Calculated properties

Formula & Symmetry & System & Method & Remark & Result & observed \\
\hline
AcAgOSe & #129 & (110) biaxial strain, ε = +1% & r2SCAN & - & lattice constant a 4.248 Å; c-axis length 9.603 Å; volumetric mass density 8.239 g/cm3; avg. NN distance r$_{NN}$ 2.631 Å; distance from silver to the closest atom in its first coordination shell 2.783 Å; longest Ag bond length in the first coordination shell 3.030 Å & - \\
Rb2TeCl6 & I4/m & - & SevenNet-l3i5 (machine-learned potential) & - & average volume per atom 33 Å³ per atom & Rb2TeCl6 (Fm-3m): volume 29.66 Å³/atom (diffraction) \\
Li$_3$In & #225 & 3 GPa & PET-OMAD-S (machine-learned potential) & without LO-TO splitting & top zone-centre optical mode 394 cm^-1 & - \\
NaCuC$_2$ & #123 & - & PBEsol & without LO-TO splitting & top zone-centre optical mode 1967 cm^-1 & - \\
Ag$_3$Si & #65 & - & HSE06 & - & calculated E$_{gap}$ 0.0 eV & - \\
Ti2CuPd5 & I4/mmm & -2.4% biaxial strain in the (001) plane & PBEsol & doubtful: two programs disagree under PBEsol & net spin moment 0.1 Bohr magnetons per atom & - \\
Mg$_3$Zr$_2$Ru & #123 & - & PBEsol & - & wavenumber of the lowest-lying optical phonon at the Brillouin zone centre (negative if imaginary) 43.50 cm^-1 & - \\
Cd$_2$HgZnS$_4$ & #25 & - & PBEsol & - & harmonic mean of the directional hole effective masses 0.248 mₑ; shear modulus (VRH average) 20.21 GPa; VRH Young's modulus 54.91 GPa; Hill-averaged Poisson ratio 0.358; longitudinal sound velocity v$_l$ (polycrystalline) 4.075 km s⁻¹ & - \\
Pb$_2$MgN$_6$C$_6$O$_6$ & #148 & - & MACE-MPA-0 (machine-learned potential) & without LO-TO splitting & top zone-centre optical mode 1483 cm^-1 & - \\
L12 TiPd3 & Pm-3m & +3% uniaxial strain along [111] & PBEsol & - & calculated E$_{gap}$ 0.0 eV & - \\
BaCaSbBr & #166 & - & LDA & - & enthalpy of formation -1.8 eV per atom & - \\
PbSnSSe & #160 & ε = +1.6% along [1$\bar{1}$00], all other strain components zero & CHGNet 0.3.0 (machine-learned potential) & doubtful: the cells may differ in a second way, such as a distortion that only some of them made, so their differences needn't come from the stated change; without LO-TO splitting & top zone-centre optical mode 170 cm^-1 & - \\
YOs & #194 & - & PBEsol & - & elastic-constant Debye temperature T$_D$ 257.9 K & - \\
K$_2$ScSbTe$_3$S & #6 & - & PBEsol & - & compression modulus 32 GPa & - \\
MgPt$_2$Si$_2$ & #12 & - & PBEsol & - & electron-phonon resistivity at 300 K 21 micro-ohm cm & - \\
Li$_2$SOH$_2$ & #31 & - & B3LYP & - & average volume per atom 11 Å³ per atom & - \\